Simulation summary

formula	space group	experimental value	theory	remark	bulk modulus B [GPa]
Ag5Cu4	P31m	-	PET-OMat-S (machine-learned potential)	-	104
SrAgBi	F-43m	-	r2SCAN meta-GGA	-	43
InGa3Se3S	Pm	-	PET-OMat-S+D3(BJ) (machine-learned potential)	-	31
Mg3Y3AuCu2	P-62m	-	PET-OMAD-S (machine-learned potential)	-	63
MoFeCo3	P1	-	DFT (PBEsol)	doubtful: it relaxed to a cell whose proportions differ from the given one's by over 8%	232
YLuCu4O8	I-4	-	MACE-MPA-0 (machine-learned potential)	-	156
Sc4BBr3Cl2	C2/m	-	MACE-MPA-0 (machine-learned potential)	-	28
Ti3RhPt2	P4/mmm	-	PET-OMAD-S (machine-learned potential)	-	191
Cs2Cd2OSe2	C2/m	-	SevenNet-0+D3(BJ) (machine-learned potential)	-	24
ordered Mo0.25W0.75	Fm-3m	-	DFT (PBEsol)	-	313
YSc2InC	P4/mmm	-	PET-OMAD-S (machine-learned potential)	-	92
Ti2CoAl3	P63/mmc	-	DFT (PBEsol)	-	139
BeCd3Te4	I-42m	-	MACE-MPA-0 (machine-learned potential)	-	40
KCrTe2	R-3m	-	MACE-MPA-0 (machine-learned potential)	-	29
TiRuRhIn	F-43m	-	SevenNet-0 (machine-learned potential)	-	186
Pd3RhNi4As2P2	I4mm	-	r2SCAN meta-GGA	-	177
HfTiNbSn	P4mm	-	PET-OMat-S (machine-learned potential)	-	118
NiCuF6	R-3	-	PET-OMat-S (machine-learned potential)	-	40
KAs2	C2/m	-	DFT (PBEsol)	-	24
Ba3CaZn4Sn4	C2/m	-	SevenNet-l3i5 (machine-learned potential)	-	34
TaNb4Ge3	I4/mcm	-	PET-OMAD-S (machine-learned potential)	-	176
Cd4Hg6Se4TeS5	Pm	-	PET-OMat-S (machine-learned potential)	-	44
PoSbBr	P3m1	-	PET-MAD-S 1.6+D3(BJ) (machine-learned potential)	-	29
Ti4AuZnC2	P-6m2	-	PET-OMAD-S (machine-learned potential)	-	138
lead metasilicate	Pm-3m	PbSiO3 (P2/c): bulk modulus 52 GPa (synchrotron X-ray diffraction in a diamond anvil cell with helium)	vdW-DF	-	178
Y2Co2In	C2/c	-	DFT (PBEsol)	-	96
Mg2CdY3PtCu2	Amm2	-	PET-OMat-S (machine-learned potential)	-	66
Sr3Cd2P4	C2/m	-	PET-OMat-S+D3(BJ) (machine-learned potential)	-	53
Hf3Ir3Co3Al2In	Imm2	-	SevenNet-0 (machine-learned potential)	-	186
Hg2GeSiP4	I-4	-	HSE06 hybrid DFT	-	79
Pd5Cu4	I4/mmm	-	MEAM (force field)	-	175
Sr2RuH6	Fm-3m	-	WC	-	54